{"formula": "hcp Au", "sg": "P63/mmc", "xc": "PET-MAD-S 1.6 (machine-learned potential)", "cell volume per atom [Å³/atom]": 17.9, "experiment": "volume = 17.77 Å³/atom (diffraction)"}
{"formula": "In2GaAlP4", "sg": "#38", "xc": "PW91", "remark": "doubtful: it includes the strain energy of another functional's geometry", "formation energy per atom [eV/atom]": -0.38}
{"formula": "InGaNAs", "sg": "P3m1", "xc": "r²SCAN+rVV10", "DOS within ~0.2 eV of EF [states/eV per atom]": 0.083}
{"formula": "Pt2STe", "sg": "P21/m", "case": "(010) surface, 5.7 Å film", "xc": "DFT (PBEsol)", "surface energy γ [J/m^2]": 0.98}
{"formula": "NaIO2F2", "sg": "#63", "case": "Cd-for-Na substitution, 1/4 substitution", "xc": "DFT (r2SCAN)", "length of lattice vector a [angstrom]": 7.209, "b [angstrom]": 7.158, "length of lattice vector c [angstrom]": 7.201, "avg. dopant–NN distance (6 neighbors) [angstrom]": 2.252, "atomic volume change ΔΩ/Ω0 [%]": 1.128}
{"formula": "Cu2WP2Cl2", "case": "neutral Cl vacancy in a sheet, relative to the pure elements, supercell of 28 atoms", "xc": "r²SCAN+rVV10", "remark": "doubtful: it includes the strain energy of another functional's geometry", "formation energy E_f [eV]": 3.20}
{"formula": "Zr3NbMoWN6", "sg": "Cm", "xc": "DFT (PBEsol)", "cell volume per atom [Å³/atom]": 11.2}
{"formula": "Ti2GeSi3", "sg": "P2/c", "case": "(001) surface, 8.6 Å film", "xc": "DFT (PBE)", "DOS within ~0.2 eV of EF [states/eV per atom]": 0.673}